{"formula": "melilite Sr₂CoSi₂O₇", "xc": "r²SCAN", "elongation of the equilibrium morphology": 1, "Wulff shape flatness": 1.29, "Wulff area ratio A_{hkl}/A_total for the dominant form [%]": 38, "⟨γ⟩_Wulff [J/m²]": 1.08, "formation energy of a 5 nm nanoparticle [eV per atom]": -2.799, "sphericity Ψ of the equilibrium particle shape": 0.94}
{"formula": "Cu2InBSe4", "sg": "I-4", "case": "(101) surface", "xc": "r²SCAN", "surface energy per unit area [J/m²]": 0.31}
{"formula": "Ti₃Sn₂O₁₀", "sg": "Cmm2", "xc": "DD-r²SCANH with spin-orbit coupling", "offset of the lowest direct gap above the band gap computed with DD-r²SCANH [eV]": 0.00}
{"formula": "Sc₃As₂S", "sg": "Immm", "xc": "PBEsol", "G [GPa]": 65, "E [GPa]": 159}
{"formula": "CsPd₂F₅", "sg": "Imma", "xc": "r²SCAN", "atomic volume [A^3/atom]": 17.2, "experiment": "volume 17.03 Å³/atom (diffraction)"}
{"formula": "VCoGe(111)", "sg": "Pnma", "xc": "r²SCAN", "WF [eV]": 4.34}
{"formula": "K₂TiTeO₆(0001)", "sg": "P3̄1c", "case": "against: water", "xc": "r²SCAN+rVV10", "semilocal IP [eV]": 3.76, "EA (semi-local DFT) [eV]": 0.98}
{"formula": "Sr₂Pr₂NiCrO₈", "sg": "Amm2", "xc": "r²SCAN+rVV10", "E_f [eV per atom]": -2.93}
{"formula": "AgSn3Se4", "sg": "Cmmm", "xc": "RPBE", "remark": "on (010)", "electrochemical double layer capacitance per unit area at the RPBE level [μF/cm²]": 14.2, "potential of zero charge (RPBE) [V]": -0.23}
{"formula": "Mg₂ZnO₃", "sg": "Immm", "xc": "r²SCAN", "remark": "or more", "minimum CB to CB+1 separation ΔE_min around the CBM [eV]": 5.00, "CB to CB+1 separation ΔE at the CBM k-point [eV]": 5.00}
{"formula": "Cu₃MgFe₂O₈", "sg": "R3̄m", "xc": "r²SCAN+U+rVV10", "E_f [eV per atom]": -1.41}
{"formula": "ThCu₄Au", "sg": "F4̄3m", "xc": "r²SCAN", "bulk modulus B0 [GPa]": 137}
{"formula": "rock-salt hafnium(III) nitride(100)", "sg": "Fm3̄m", "xc": "the study of adsorption in HSE06+D4 (starting from r²SCAN's structures)", "E_ads(H) from HSE06+D4 [eV]": -0.71, "E_ads(Cl) from HSE06+D4 [eV]": -2.82, "hydrogen adsorption energy minus chlorine adsorption energy using HSE06 with the D4 dispersion correction [eV]": 2.11}
{"formula": "potassium dititanate", "sg": "C2/m", "xc": "r²SCAN", "separation between the self-trapped electron level and the bottom of the conduction band [eV]": 1.40, "electron self-trapping energy [eV]": 0.51, "E_CBM − E_level for an electron self-trapped on titanium [eV]": 1.40}
{"formula": "K₄Pt₂C₄H", "sg": "Cm", "xc": "r²SCAN+rVV10", "density [g/cm³]": 4.20, "cohesive energy per atom [eV per atom]": 4.54, "density of states at the Fermi level [per eV per atom]": 0.12}
{"formula": "AgCuZnSiTe₄", "sg": "I4̄", "xc": "the study of doping limits (r²SCAN+rVV10, against HSE06's band edges)", "lowest Fermi level attainable by p-type doping, referenced to the VBM [eV]": -0.01, "n-type doping limit (E_CBM − EF) [eV]": 1.249}
{"formula": "alpha-dibismuth tritelluride", "xc": "r²SCAN+rVV10", "energy barrier for interlayer sliding [meV/Å²]": 2.91}
{"formula": "Sc₃GaO₆", "sg": "Ia3̄", "xc": "r²SCAN+rVV10, averaged at 300 K", "⟨mh*⟩ [m0]": 7.17}
{"formula": "columbite-type NiV2O6", "sg": "Pbcn", "xc": "r²SCAN+U+rVV10", "remark": "the magnetic order is undecided", "net magnetic moment μ [Bohr magnetons per atom]": 0.22}
{"formula": "Cu₂SiTe₃", "sg": "Cc", "xc": "HSE06", "atomic volume [A^3/atom]": 26.3}
{"formula": "Hf₈Ti₁₅RuO₄₈", "sg": "P1", "xc": "r²SCAN", "atomic volume [A^3/atom]": 11.5}
{"formula": "Ba₃Ti₃O₈", "sg": "C2/m", "xc": "r²SCAN", "computed E_gap [eV]": 0.00}
{"formula": "GdNbO4", "sg": "C2/c", "case": "(010) surface", "xc": "r²SCAN", "EA (semi-local DFT) [eV]": 3.43, "semilocal IP [eV]": 7.56}
{"formula": "Sr₂Eu₂In₂N", "sg": "I4₁/amd", "xc": "r²SCAN+rVV10", "atomic volume [A^3/atom]": 27.9}